Calculated properties

When WS3 [#221] is calculated with optB88-vdW (remark: doubtful: it includes the strain energy of another functional's geometry), the ΔHf is -0.15 eV/atom.
We ran MS2 on Zr2TiNbC2Si2 [#25] and found that its DOS near EF (about ±0.2 eV) is 0.484 states/eV per atom.
We ran LAK on LaAgHf2O6 [P4/mmm] (at 8 GPa) and found that its theoretical direct gap Eg,dir is 2.403 eV.
Measurements on MgZn2O3 (alloy, P63mc) find a band gap of 3.99 eV (film, optical transmission). We ran PBE0@PBE on MgZn2O3 [Cmc21] (Cmc21 order with 56% unlike pairs) and found that its theoretical direct gap Eg,dir is 3.977 eV.
When TiNbBr6 [#225] (pressure: 1 GPa) is calculated with DFT-PBEsol, the volume is 32.0 Å³ per atom.
We ran DFT-PBE on Ba2ZrPbO6 [#123] and found that its theoretical direct gap Eg,dir is 0.621 eV.
When TiHf2NbSi4 [Pmmm] is calculated with PET-OMat-S (machine-learned potential) (remark: without LO-TO splitting), the ω_max(Γ) is 364 cm-1.
When Li4Cr3NiO8 [R-3m] is calculated with DFT-PBEsol (remark: not the ground state), the calculated density is 4.503 g/cm3, the mean nearest-neighbor separation is 2.002 Å, the length of lattice vector a is 5.769 Å, the cell length c is 14.22 Å and the mean Cr-site bond distance (CN = 6) is 1.967 Å.
When Ca7Co2VO12 [#155] is calculated with DFT-r2SCAN, the magnetic moment is 0.04 μB/atom.
Measurements on unstrained CuInSe2 (I-42d) find a band gap of 1.05 eV (optical absorption). When chalcopyrite CuInSe2 [I-42d] (+0.8% uniaxial strain along [110]) is calculated with PBE+D4, the theoretical bandgap energy is 0.00 eV.
We ran optB86b-vdW on SnBiSbTe4 [#160] (remark: doubtful: the gap is so narrow that the bands may be inverted) and found that its electron effective mass is 0.11 mₑ.
We ran PET-OMat-S (machine-learned potential) on Na2TaNbO6 [#123] (uniaxial [110] strain of +1.2%) and found that its volume is 12.8 Å³ per atom.